LiZnP (F-43m)
functional: r²SCAN, averaged at 300 K
mean hole mass: 0.38 mₑ

Na2InSn (Pmmm), wavelength: 633, thickness: 10
functional: GGA-PBEsol
least plasma energy over polarisations: 5.42 eV
reflectance at 633 nm: 71 %
plasmonic quality −ε1/ε2 at 633 nm: 3.91
lightness L*: 90
redness a*: -10
yellowness b*: 13

ZrAuGa (F-43m)
functional: r²SCAN, of the electrons alone
refractive index: 4.434
birefringence: 0.000

NdTaO4 (P21/c)
functional: GGA-PBEsol
electronic permittivity: 5.13
lowest optical vibration at Γ: 48 cm⁻¹
highest vibration at Γ, with the longitudinal shift: 847 cm⁻¹
mean frequency of the polar vibrations: 131 cm⁻¹
lab value: NdTaO4 (M-type fergusonite, I2/a, C2/c): electronic permittivity 4.57 (ceramic, 300 K, infrared reflectivity fit)